Simulation summary

Q: What does HSE06 give for HfMoZr4N6 (Pm) (+1.2% uniaxial strain along [001])?
A: The density of states within about 0.4 eV of the Fermi level is 0.249 states/eV per atom.

Task: estimate the r²SCAN+rVV10 result for VPt2SSe5 (P3m1, #156).
Answer: volume 20.4 Å³ per atom

Q: What does GLLB-SC give for HgCN2 (P21/c)?
A: The calculated smallest direct gap is 3.291 eV.

Task: estimate the PBEsol result for URuGa5 (P4/mmm, #123).
Answer: density of states within about 0.4 eV of the Fermi level 0.840 states/eV per atom and largest spin moment on one atom 1.631 μB

Q: What does HSE06 give for sodium trichloride (R-3m, #166)?
A: The calculated smallest direct gap is 3.950 eV.

Q: What does GAM give for Ag2ZnSiSSe3 (Cm)?
A: The energy of formation is -0.32 eV per atom.

Task: estimate the r2SCAN result for BaAu3Cu2 (P6/mmm, #191) (cell parameters taken from BaPt3Cu2).
Answer: bulk modulus 150 GPa

Q: What does RS-DDH give for C22H25Br2NO2S2Sn (P-1, #2)?
A: The calculated smallest direct gap is 3.511 eV.

Q: What does r2SCAN give for ordered Mg0.2Cd0.8S0.4Se0.6 (R3m, #160)?
A: The hole mass (harmonic mean over directions) is 0.345 m_e.

Task: estimate the HSE06 result for NbMn2Te6 (C2/m) (on the lattice of NbTi2Te6).
Answer: net moment 0.77 μB per atom

Q: What does PBEsol give for tetragonal strontium titanium trioxide (remark: doubtful)?
A: The lowest optical phonon at the zone centre (negative if imaginary) is -48.98 cm⁻¹.

Task: estimate the HSE06 result for IrCoPbO6 (P-31m, #162).
Answer: net moment 0.14 μB per atom

Task: estimate the r²SCAN+D4 result for CO2 (Pa-3) (at 2 GPa).
Answer: volume 12.1 Å³ per atom
In experiments on CO2 (Pa-3) at ambient pressure, the volume is 14.82 Å³/atom (150 K, diffraction).

Q: What does r2SCAN give for Ir2Pt2Ni3Al7 (P4/mmm, #123)?
A: The energy of formation is -0.86 eV per atom.

Q: What does PET-MAD-S 1.6 (machine-learned potential) give for ordered PbHf0.5Zr0.5F6 (C222, #21)?
A: The volume is 14.1 Å³ per atom.

Task: estimate the r2SCAN result for Zr4GaB (P4/mcc, #124) (pressurized to 5 GPa).
Answer: density of states within about 0.4 eV of the Fermi level 0.935 states/eV per atom

Task: estimate the MS1 result for TiCoGe (P-62m, #189) (pressurized to 10 GPa).
Answer: density of states within about 0.2 eV of the Fermi level 0.446 states/eV per atom, spin polarisation near the Fermi level 16.35 % and largest spin moment on one atom 0.873 μB

Q: What does r2SCAN give for rocksalt gallium monotelluride (+1.5% strain applied along the [001] axis)?
A: The volume is 25.3 Å³ per atom.
Experimentally, unstrained GaTe (C2/m) has a volume of 29.94 Å³/atom (diffraction).

Q: What does PBEsol give for TaCr5 (Cmmm, #65)?
A: The volume is 12.3 Å³ per atom.

Q: What does rMS-RPBEl give for ZrPd5Ga (P4/mmm, #123) (-2% strain applied along the [001] axis)?
A: The density of states within about 0.2 eV of the Fermi level is 0.173 states/eV per atom.

Q: What does PBEsol give for HgSiSe (P3m1)?
A: The energy of formation is 0.01 eV per atom.

Task: estimate the PBEsol result for NaAu3MnTe4 (P-43m, #215).
Answer: net moment 0.34 μB per atom

Q: What does HSE06 give for Be3Hg2Zn3S8 (P3m1, #156)?
A: The energy of formation is -0.74 eV per atom.

Task: estimate the SevenNet-0 (machine-learned potential) result for Y4RuNi3 (I4/mmm, #139) (biaxially strained by -0.75% in the (001) plane).
Answer: energy relative to the unstrained cell 0.952 meV/atom and mean in-plane stress, positive in tension -1.031 GPa